First-principles data

Os₂SrO₆ (P3̄1m) / HSE06 / ΔHf -1.51 eV atom⁻¹
RhPS (P213) / HSE06 / calculated Eg 2.25 eV
Y₂RbF₇ (Cmmm) / r2SCAN / ΔHf -4.19 eV atom⁻¹
AuTm₆SiN₂ (Fm3̄m) / PBEsol, harmonic / minimum PBEsol ω_opt at Γ (< 0 if imaginary) -41 cm-1 / PBEsol wavenumber of the highest mode at q = 0 with no LO-TO correction 494 cm-1 / lowest phonon frequency at cell-doubling q-points (PBEsol, negative if imaginary) -38 cm-1 / largest imaginary phonon frequency from PBEsol (shown as negative, 0 if none) -41 cm-1 / ω_max (PBEsol phonons) 519 cm-1
FeBa₂SbO₆ (Fm3̄m) / r2SCAN / volume 13.3 Å³ per atom
Sc₃Fe₅O₁₂ (Ia3̄d) / r²SCAN+U / volume 10.9 Å³ per atom
OsY₄BrCl₃ (P1̄) / HSEsol / calculated minimum direct band gap 1.26 eV / calculated Eg (with SOC) 1.09 eV / ρ 5.17 g/cm^3 / decomposition energy ΔEd (compound minus competing phases) 3 meV atom⁻¹
iron tungstate (FeWO₄) (P1̄) / r²SCAN+U / highest magnetic moment on any atom 3.44 μ_B / saturation magnetization 0.62 T / min(E_non-FM) − EFM 3 meV per magnetic atom [lab value: FeWO4 (P2/c): ordered moment 4.75 μB (for Fe, at 30 K, by neutron diffraction, on a powder)]
ReCr₃O₈ (Cmmm) / r2SCAN / calculated Eg 0.00 eV
barium tetrafluoroborate (Ba(BF₄)₂) (Fm3̄m) / r2SCAN / volume 18.9 Å³ per atom [lab value: Ba(BF4)2 (C2/m): volume 12.61 Å³/atom (200 K, diffraction)]
Ni₂NaTeO₆ (C222₁) / r²SCAN+U / highest magnetic moment on any atom 1.69 μ_B / saturation magnetization 0.00 T / min(E_non-FM) − EFM -2 meV per magnetic atom
Lu₃Na₃Te₂O₁₂ (P1) / HSE06 / volume 12.3 Å³ per atom